DFT results

Calculations on a neutral missing Te atom (VTe) (next to 1 S) in a sheet of Hf$_{2}$Te$_{3}$S$_{3}$ (simulation box of 32 atoms) with r2SCAN yield an E$_{vac}$ − E$_{F}$ of 5.2 eV.
Calculations on the (100) surface of AlPb [C2/m] (5.3 Å film) with PBE yield an E$_{vac}$ − E$_{F}$ of 3.8 eV.
When TaS2 (P63/mmc) is measured, the work function is 5.6 eV. With WC, we obtain for an ultrathin sheet of 2H-TaS$_{2}$ (N = 2 layers) an E$_{vac}$ − E$_{F}$ of 6.0 eV.
With PW91, we obtain for a (010) slab of B27 TiSi (9.1 Å thick) an E$_{vac}$ − E$_{F}$ of 3.7 eV.